Calculations on cubic Rb<sub>2</sub>S with r2SCAN+D3 yield a V/N of 38.2 Å3/atom. In the lab, Rb2S (Fm-3m) shows a volume of 37.31 Å³/atom (diffraction).

With r2SCANh, we obtain for 8H hexagonal perovskite LiBa<sub>4</sub>Ta<sub>3</sub>O<sub>12</sub> a static k value of 35.2. In experiments on LiBa4Ta3O12 (8H), the static permittivity is 28 (polycrystal, 298 K).

Calculations on trigonal Mg<sub>3</sub>Sb<sub>2</sub> with RPBE yield a V/N of 27.4 Å3/atom. Measurements on Mg3Sb2 (P-3m1) find a volume of 26.18 Å³/atom (diffraction).

Calculations on wurtzite ZnS (P6<sub>3</sub>mc) with AM05 yield a V/N of 19.4 Å3/atom. In experiments on it, the volume is 19.81 Å³/atom (diffraction).

With optB86b-vdW, we obtain for LiCa3OsO6 (R-3c) an enthalpy of formation of -2.48 eV per atom.

With revPBE+D3, we obtain for Y3Ga5O12 (Ia-3d) an optical dielectric constant of 4.14. Experiment gives it an electronic permittivity of 3.72 (garnet).

Calculations on gurimite (Ba<sub>3</sub>V<sub>2</sub>O<sub>8</sub>) with MS2 yield an enthalpy of formation of -2.98 eV per atom.

With r²SCAN, we obtain for calcite CaCO3 (R-3c) (on the r2SCAN+D4 structure) (remark: of the electrons alone, at long wavelengths) an optical index n of 1.62 and a Δn of 0.172. In the lab, it shows a refractive index of 1.59 (293 K) and a size of the birefringence of 0.17 (calcite, at 589 nm).

Calculations on ilmenite-type CoTiO<sub>3</sub> with AM05 yield a V/N of 9.9 Å3/atom. Experimentally, it has a volume of 10.31 Å³/atom (diffraction).

With CAM-B3LYP, we obtain for VMoO<sub>5</sub> (P4/n) (using the Hubbard-U-corrected r2SCAN-rVV10 structure) a calculated band gap of 6.55 eV. Experiment gives it an optical gap of 0.9 eV (direct allowed extrapolation, lower of two edges, photoacoustic spectroscopy).

With G0W0@PBE, we obtain for demicheleite-(I) (BiSI) (Pnma) (on the r2SCAN+rVV10 structure) a calculated band gap of 2.50 eV. In experiments on BiSI (Pnma), the band gap is 1.5 eV (powder, room-temperature diffuse reflectance).

With DFT-LDA, we obtain for AlB2-type TaB<sub>2</sub> an enthalpy of formation of -0.72 eV per atom. Experimentally, it has a formation enthalpy of -50.2 kcal/mol.

Calculations on zinc-blende InSb (F-43m) with r2SCAN+rVV10, Reuss's bound at 300 K yield a bulk modulus of 45 GPa. When it is measured, the bulk modulus is 46.9 GPa.

Calculations on LaRu4Sb12 (Im-3) with SCAN yield a unit cell dimension a of 9.285 Å. Experiment gives LaRu4Sb12 (Im-3) a = 9.27 Å (filled skutterudite).

With BLYP, we obtain for A15 Nb<sub>3</sub>Al a V/N of 18.2 Å3/atom.

Calculations on MnB<sub>4</sub> (P2<sub>1</sub>/c) with PBE+D3 yield an enthalpy of formation of -0.33 eV per atom.

Calculations on 1T-NiTe<sub>2</sub> with revPBE+D3 (remark: D3 may have made this false) yield an enthalpy of formation of -0.28 eV per atom. In the lab, it shows a formation enthalpy of -21 kcal/mol (298 K).

With vdW-DF2, we obtain for phenakite-type Li<sub>2</sub>MoO<sub>4</sub> a unit cell dimension a of 14.543 Å and a lattice parameter c of 9.702 Å. Measurements on it find a = 14.24 Å.

Calculations on RbAg<sub>2</sub>SbS<sub>4</sub> (P3<sub>2</sub>21) with PBE0 yield a unit cell dimension a of 6.703 Å and a lattice parameter c of 16.847 Å. In the lab, RbAg2SbS4 (P3221) shows a = 6.63, c = 16.7 Å (diffraction).

With B3LYP, we obtain for NaIn(TeO3)2 (Pbca) (on the r2SCAN structure) a calculated band gap of 4.77 eV.

Calculations on alpha-MnSO<sub>4</sub> with optB88-vdW yield a calculated minimum vertical gap between the valence and conduction bands of 2.36 eV.

With optB88-vdW, we obtain for CdI2-type GeI<sub>2</sub> a unit cell dimension a of 4.268 Å and a lattice parameter c of 6.916 Å. Experimentally, it has a = 4.245 Å (CdI2 type).

With G0W0@r2SCAN, we obtain for CdCr<sub>2</sub>S<sub>4</sub> thiospinel (at the r2SCAN geometry) a calculated minimum vertical gap between the valence and conduction bands of 2.31 eV.

With RPBE, we obtain for beta1-Ni<sub>3</sub>Si a bulk modulus of 199 GPa.